{"formula": "W2N", "sg": "I41/amd", "xc": "GGA-PBE", "density of states within about 0.2 eV of the Fermi level [states/eV per atom]": 0.573}
{"formula": "ordered Al0.25In0.75N", "sg": "#221", "case": "on the lattice of ScIn3N4", "xc": "r2SCAN meta-GGA", "shear modulus (Hill average) [GPa]": 97.66, "Young's modulus (Hill average) [GPa]": 242.3, "elastic constant C11 [GPa]": 226.5, "elastic constant C12 [GPa]": 120.0, "elastic constant C44 [GPa]": 146.5}
{"formula": "dicesium oxide", "sg": "#166", "xc": "PBE0", "theoretical band gap [eV]": 2.08, "experiment": "band gap 2.0 eV (n-type)"}
{"formula": "elemental tin", "sg": "#221", "case": "started as Pm-3m", "xc": "optB88-vdW", "volume [Å³ per atom]": 31.4, "experiment": "Sn (I41/amd): volume 27.06 Å³/atom (298 K, diffraction)"}
{"formula": "GaAl2", "sg": "#15", "case": "at 16 GPa", "xc": "RPBE", "theoretical band gap [eV]": 0.00}
{"formula": "TaWCo6", "sg": "P4/mmm", "xc": "GGA-PBE", "remark": "doubtful", "net moment [μB per atom]": 0.14}
{"formula": "LiAgCl2", "sg": "R-3m", "case": "-1% uniaxial strain along [0001]", "xc": "PET-MAD-S 1.6 (machine-learned potential)", "energy relative to the unstrained cell [meV/atom]": 0.233, "uniaxial stress, positive in tension [GPa]": -0.395}
{"formula": "ZrMoMn2Ru4", "sg": "#166", "case": "+1.5% biaxial strain in the (0001) plane", "xc": "r2SCAN meta-GGA", "theoretical band gap [eV]": 0.00}
{"formula": "TiPtNi2Si4", "sg": "#6", "case": "+0.75% uniaxial strain along [001]", "xc": "GGA-PBEsol", "volume [Å³ per atom]": 13.4}
{"formula": "Ag2VNbO6", "sg": "#225", "xc": "WC", "theoretical band gap [eV]": 0.35}
{"formula": "SnReS2Se2", "sg": "P3m1", "xc": "rev-vdW-DF2", "density [g/cm³]": 6.616, "mean distance to the nearest neighbour [Å]": 2.540, "lattice constant a [Å]": 3.613, "lattice constant c [Å]": 11.70, "mean distance from the Re site to its 6 nearest neighbours [Å]": 2.496}
{"formula": "NaYF4", "sg": "R-3m", "xc": "GW (G₀W₀@PBEsol)", "theoretical band gap [eV]": 10.58}
{"formula": "CdSnSe2", "sg": "#156", "case": "on the lattice of CdZnSe2", "xc": "DFT-LDA", "remark": "without LO-TO splitting", "top optical phonon [cm⁻¹]": 260}
{"formula": "Cr2OSI2", "sg": "#25", "case": "at 1 GPa", "xc": "r2SCAN+rVV10", "net moment [μB per atom]": 1.00}
{"formula": "ZrSnTe4", "case": "free-standing 2D crystal, +2.4% uniaxial strain along a shortest lattice vector", "xc": "DFT-LDA", "density of states within about 0.2 eV of the Fermi level [states/eV per atom]": 0.338, "energy relative to the unstrained cell [meV/atom]": 3.552, "uniaxial stress, positive in tension [N/m]": 1.075}
{"formula": "ordered Ba0.5Sr0.5O", "sg": "#166", "case": "-1.2% biaxial strain in the (11-20) plane", "xc": "GGA-PBEsol", "theoretical band gap [eV]": 2.40}
{"formula": "Ta3Al5", "sg": "#47", "case": "+2.4% biaxial strain in the (010) plane", "xc": "LAK", "theoretical band gap [eV]": 0.00}
{"formula": "CuIn4", "sg": "#139", "xc": "GGA-PBE", "lattice constant a [Å]": 3.304, "lattice constant c [Å]": 21.63, "density [g/cm³]": 7.357, "mean distance to the nearest neighbour [Å]": 3.047, "shortest distance from In to its first shell of neighbours [Å]": 2.876, "longest distance from In to its first shell of neighbours [Å]": 3.425}
{"formula": "ZrGeTe", "sg": "P4/nmm", "case": "+1.2% uniaxial strain along [001]", "xc": "PBE+D3(BJ)", "remark": "without LO-TO splitting", "top optical phonon [cm⁻¹]": 241}
{"formula": "FeCl2", "sg": "C2/m", "xc": "HSEsol", "remark": "not the ground state", "largest spin moment on one atom [μB]": 3.634, "experiment": "FeCl2 (hexagonal, R-3m): ordered moment 4.4 μB (for Fe, neutron diffraction)"}
{"formula": "TlGa3AlN5", "sg": "#160", "xc": "BLYP+D3(BJ)", "volume [Å³ per atom]": 12.7}
{"formula": "Lu4Ag2LiCuS8", "sg": "Cm", "case": "-0.75% biaxial strain in the (001) plane", "xc": "GGA-PBEsol", "lattice constant a [Å]": 12.55, "lattice constant b [Å]": 7.653, "lattice constant c [Å]": 9.195, "density [g/cm³]": 6.377, "mean distance to the nearest neighbour [Å]": 2.415, "shortest distance from Ag to its first shell of neighbours [Å]": 2.413}
{"formula": "ordered Sn0.125Si0.875C", "sg": "#160", "case": "-0.5% biaxial strain in the (0001) plane", "xc": "GGA-PBE", "strain normal to the (0001) plane [%]": 0.108}
{"formula": "δ2-molybdenum mononitride", "case": "+1% uniaxial strain along [1-100]", "xc": "PET-OMAD-S (machine-learned potential)", "volume [Å³ per atom]": 9.8, "experiment": "unstrained MoN (P63mc): volume 10.01 Å³/atom (diffraction)"}
{"formula": "Th2BiN2", "sg": "I4/mmm", "xc": "r2SCAN meta-GGA", "lowest optical phonon at the zone centre (negative if imaginary) [cm⁻¹]": 51.58}
{"formula": "rock-salt scandium monoselenide", "sg": "#225", "xc": "PET-MAD-S 1.6 (machine-learned potential)", "volume [Å³ per atom]": 20.3, "experiment": "volume 20.09 Å³/atom (diffraction)"}
{"formula": "YAlO3", "sg": "R-3c", "case": "-1.2% uniaxial strain along [0001]", "xc": "PET-OMat-S (machine-learned potential)", "lowest optical phonon at the zone centre (negative if imaginary) [cm⁻¹]": 57.35}
{"formula": "MgPbO2", "sg": "#38", "xc": "rev-vdW-DF2", "energy of formation [eV per atom]": -1.74}
{"formula": "ordered MoS0.5Se1.5", "sg": "#164", "xc": "GGA-PBE", "remark": "doubtful: it includes the strain energy of another functional's geometry", "energy of formation [eV per atom]": -0.70}
{"formula": "B4SbP3", "sg": "#215", "xc": "rSCAN", "theoretical smallest direct gap [eV]": 1.121}
{"formula": "Pb2HfSnO6", "sg": "#25", "xc": "GGA-PBEsol", "theoretical band gap [eV]": 2.34}
{"formula": "Zn2HfSnO6", "sg": "P21/c", "case": "-3% biaxial strain in the (010) plane", "xc": "MACE-MPA-0 (machine-learned potential)", "energy relative to the unstrained cell [meV/atom]": 21.06, "mean in-plane stress, positive in tension [GPa]": -10.03}